DFT (LDA) run on Pb2SnSe3 [I4/mmm], (100) surface, 8.6 Å film finished: calculated lowest direct band-gap energy E_dir = 0.863 eV; vs expt.: Pb2SnSe3 (alloy, Fm-3m): band gap 0.1 eV (film, doped, 2 K, infrared Landau-level magneto-spectroscopy)